Simulation summary

PBEsol predicts that oxygen-site phosphorus (site 4 of 5) in rubidium lanthanum tungstate in C2/m (1 in 16) (remark: doubtful) has a calculated largest gap near EF of 1.496 eV. HSE06 gives MgZn3SeSTe2 in C2 a calculated energy band gap of 2.1 eV. HSE06 predicts that the (0001) surface of InAu3Sn3 in R-3 (11.9 Å film) (remark: doubtful: it includes the strain energy of another functional's geometry) has a specific surface energy of 0.3 J m⁻². LDA gives eulytite (bismuth orthosilicate) a calculated largest gap near EF of 3.953 eV and a calculated HOMO-LUMO gap of 3.953 eV. When it is measured, the optical gap is 4.35 eV (single crystal, transmission cut-off wavelength). HSE06 gives the (100) surface of MgLaPd2Al in P4/nmm (10.7 Å film) a mean density of states in a window of roughly ±0.2 eV centred on EF of 0.475 states/eV per atom. rev-vdW-DF2 predicts that InSbTe2 in R-3m (remark: doubtful: it includes the strain energy of another functional's geometry) has a formation energy of -0.2 eV/atom. r²SCAN gives tin-site antimony (next to 4 Sn and 2 Te) in Sn3Te in P4/mmm (1 in 24) a ΔE_sub of 0.1 eV. PBEsol gives a neutral Cu vacancy in CsCuF3 in I4/mcm (30-atom cell, from the pure elements) a defect formation enthalpy ΔHf of 1.6 eV. r²SCAN gives niobium-site hafnium in Ta4NbW5 in P4/mmm (1 in 4) an a of 3.230 Å, a lattice parameter c of 16.16 Å, an average of the 8 shortest interatomic distances from the doping site of 2.828 Å and a change in average atomic volume of 0.397 %. r²SCAN predicts that manganese-site copper in MgMnC2O6 in R-3 (1 in 4) (remark: doubtful: the moment doesn't fit the electron count, so bands are partly filled on this k-mesh) has a total spin magnetic moment of the cell of 15.78 Bohr magnetons and a largest atomic spin magnetic moment of 4.415 Bohr magnetons. r²SCAN predicts that LiNbO3-type zinc metastannate in R3c has a volume per atom of 11 Å^3/atom. r²SCAN predicts that nitrogen-site carbon (next to 3 Cr and 3 Ti) in CrTi2ZrN4 in R3m (1 in 16) has a ΔE_sub of 1.5 eV. MACE-MPA-0 (machine-learned potential) predicts that a neutral C interstitial in Ca2Rh3Ni in R-3m (24-atom cell, from the pure elements) (remark: doubtful: the cell, or its vacuum, may be too small for this result) has a defect formation enthalpy ΔHf of 0.5 eV. rVV10 gives HfZr2Se2Te4 in Cm a bulk elastic modulus of 29 GPa. SevenNet-l3i5 (machine-learned potential) predicts that the CdGaNO (110) surface in Pca21 (8.9 Å film) has a specific surface energy of 1.2 J m⁻². SCAN0 gives Mg2Cu4SiGeS6Se2 in Cm a calculated energy band gap of 3.0 eV. r²SCAN gives a neutral Co-on-Ge antisite (site 3 of 3) in Co8Ge5Si3 in R3 (32-atom cell) a mean density of states in a window of roughly ±0.4 eV centred on EF of 0.434 states/eV per atom, an electron spin polarization in an energy window around EF of -25.44 %, a total spin magnetic moment of the cell of 6.699 Bohr magnetons and a largest atomic spin magnetic moment of 1.981 Bohr magnetons. MACE-MPA-0 (machine-learned potential) gives a neutral platinum-site vacancy (site 2 of 3) in Y2RhPt5 in Pbam (32-atom cell, from the pure elements) a defect formation enthalpy ΔHf of 1.7 eV. HSE06 predicts that Cs3Bi3S3Te2Se in Cm has a volume per atom of 35 Å^3/atom. r²SCAN predicts that a film with its surfaces parallel to the (10-11) planes of La3Y2 (about 9 Å thick ({733} on the underlying cubic axes)) has a workfunction of 3.1 eV. r²SCAN predicts that silver-site cadmium in Ti3Ag in P4/nmm (1 in 8) has a mean density of states in a window of roughly ±0.4 eV centred on EF of 1.086 states/eV per atom. MS-B86bl gives a (10-10) film of Zr6PdSe2 (about 13 Å thick (on the ordered crystal's own axes), with Hf for the outermost Zr) a mean density of states in a window of roughly ±0.2 eV centred on EF of 0.870 states/eV per atom. r²SCAN predicts that a neutral molybdenum-on-indium antisite defect in Mo3InS3 in P63/m (28-atom cell, from the pure elements) has a defect formation enthalpy ΔHf of 2.9 eV. r²SCAN gives a neutral Ba vacancy (site 1 of 3) in Ba5Ga2Sb in Fmmm (32-atom cell, from the pure elements) a defect formation enthalpy ΔHf of 0.6 eV. PBEsol+U gives the CuBiO3 (001) surface in P21/c (16.7 Å film) an electron affinity of 4.9 eV. r²SCAN0 predicts that nitrogen-site germanium (site 3 of 5) in Y2Sc3In3N8 in C2/m (1 in 16) (remark: doubtful) has a calculated largest gap near EF of 1.614 eV and a calculated HOMO-LUMO gap of 1.614 eV. rVV10 predicts that magnesium-site manganese (next to 4 Ir, 4 Mg and 3 Si) in Mg3Ir2ZnSi2 in P3m1 (1 in 12) has a mean density of states in a window of roughly ±0.4 eV centred on EF of 0.282 states/eV per atom, an electron spin polarization in an energy window around EF of 6.68 %, a total spin magnetic moment of the cell of 3.967 Bohr magnetons and a largest atomic spin magnetic moment of 3.678 Bohr magnetons. PBEsol predicts that the Pd2CuAl3 (110) surface in P4/mmm (8.6 Å film) has a workfunction of 4.7 eV. PBEsol predicts that a neutral indium-site vacancy in IrInO4 in P2/c (24-atom cell) has a mean density of states in a window of roughly ±0.4 eV centred on EF of 0.633 states/eV per atom. HSE06 gives the (100) surface of La2PtGa in P21/m (5.7 Å film) a calculated energy band gap of 0.0 eV. LDA gives In3Se4 in R-3m (remark: doubtful: it includes the strain energy of another functional's geometry) a formation energy of -0.5 eV/atom. r²SCAN predicts that TaPt2S3Se3 in P3m1 has a mean density of states in a window of roughly ±0.4 eV centred on EF of 0.229 states/eV per atom.